First-principles data

At the GW (G0W0 from PBE) level, SnSi3C4 (space group P-43m) (+0.5% biaxial strain in the (111) plane) shows a calculated smallest direct gap of 2.429 eV.
At the HSE06@PBE level, ordered LiTa0.5Nb0.5O3 (space group P4/m) shows a calculated smallest direct gap of 4.228 eV.
At the WC level, SrZrO3 (space group Cm) (on the lattice of CaZrO3) shows a calculated smallest direct gap of 3.213 eV.
According to HSE06@PBE, ordered GaP0.4As0.4Sb0.2 (space group Cm) ((001) in-plane biaxial strain of -3%) has a calculated smallest direct gap of 1.381 eV.
According to PBE0@PBE, ordered In0.5Ga0.5N (space group P3m1) has a calculated smallest direct gap of 1.653 eV. As measured, In0.5Ga0.5N (alloy, wurtzite, P63mc) has a band gap of 1.75 eV (film, 295 K, optical absorption).
According to PBEsol, ordered CdS0.8Se0.2 (space group Cm) has a calculated smallest direct gap of 0.832 eV.
According to LDA, ordered Sn0.125Si0.875C (space group P3m1) has a calculated smallest direct gap of 2.679 eV.
According to GW (G0W0 from PBE), wurtzite ZnSe (space group P63mc) has a calculated smallest direct gap of 2.448 eV. Experiment gives it a band gap of 2.83 eV (wurtzite, 300 K, direct).